First-principles data

formula & space group & system & measured & method & remark & result \\
\hline
Si3CO8 & P1 & - & - & DFT (r2SCAN) & - & ρ_calc 2.221 g/cm³; ⟨d_NN⟩ 1.514 Å; lattice constant a 4.547 Å; b lattice parameter 6.338 Å; lattice constant c 6.714 Å; ⟨d⟩ from the C site to its 4 NNs 1.387 Å \\
silver monochloride & P63mc & - & AgCl (phase not stated): band gap 3.2 eV (50 K) & GW (G₀W₀@PBE) & - & calculated electronic band gap 2.53 eV \\
cobaltous chloride & - & ultrathin sheet, +1% uniaxial strain along the shortest lattice vector & - & DFT (r2SCAN) & - & electron affinity (EA) 5.42 eV \\
SnSiGe2 & Pmm2 & P = 1 GPa & - & PET-MAD-S 1.6 (machine-learned potential) & without LO-TO splitting & highest-frequency Γ mode without LO–TO splitting 366 cm-1 \\
InSi2TaO8 & I-4m2 & - & - & DFT (PBE) & - & calculated smallest valence-to-conduction band gap at the same k-point 3.850 eV \\
Ba3Zr2SnO9 & P4/mmm & P = 4 GPa & - & revPBE & - & average electron effective mass 0.44 m_0 \\
TaNbN2 & Pmm2 & - & - & DFT (PBE) & - & near-Fermi-level density of states (DOS, window half-width ≈ 0.2 eV) 0.058 states/eV per atom; modulus of rigidity (Hill average) 228.4 GPa; VRH-averaged elastic modulus E 555.5 GPa; VRH Poisson's ratio 0.216; isotropic aggregate V_P 7.420 km s⁻¹; polycrystalline transverse sound velocity 4.465 km s⁻¹ \\
rhombohedral graphite (C) & R-3m & started as R-3m (form 1) & volume 8.74 Å³/atom (diffraction) & GFN1-xTB (tight binding) & - & cell volume per atom 8.5 Å3/atom \\
VS2 & - & sheet, +2% biaxial strain in its plane & - & PBEsol+U & without LO-TO splitting & highest-frequency Γ mode without LO–TO splitting 442 cm-1 \\
Ba2LaIrO6 & R-3 & -1.2% biaxial strain in the (0001) plane & - & DFT (PBE) & - & cell volume per atom 16.0 Å3/atom \\
Cd5Se2Te3 & R3m & - & - & PET-MAD-S 1.6 (machine-learned potential) & - & cell volume per atom 32.6 Å3/atom \\
CdHgH3F & Amm2 & - & - & PBE+D3(BJ) & - & average electron effective mass 0.32 m_0 \\
titanium nitride iodide & - & ultrathin sheet & - & DFT (PBEsol) & - & lattice constant a 3.494 Å; b lattice parameter 3.942 Å; ⟨d_NN⟩ 2.269 Å; thickness t measured between outermost atomic centres 5.738 Å; shortest N–neighbor distance in the first coordination shell 2.001 Å; distance from nitrogen to the furthest atom in its first coordination sphere 2.016 Å \\
Mn2Pd3Ag3 & I4mm & +0.75% uniaxial strain parallel to [001] & - & DFT (PBE) & - & cell volume per atom 16.1 Å3/atom \\
Cs2PbGeI6 & P4/mmm & - & - & PET-OMat-S (machine-learned potential) & - & modulus of rigidity (Hill average) 7.78 GPa; VRH-averaged elastic modulus E 20.22 GPa; second-order elastic constant C11 37.40 GPa; second-order elastic constant C12 6.42 GPa; second-order elastic constant C13 6.75 GPa; second-order elastic constant C33 37.09 GPa \\
Zr2Ti3N5 & R-3m & +0.5% biaxial strain parallel to (0001) & - & PW91 & - & near-Fermi-level density of states (DOS, window half-width ≈ 0.2 eV) 0.412 states/eV per atom \\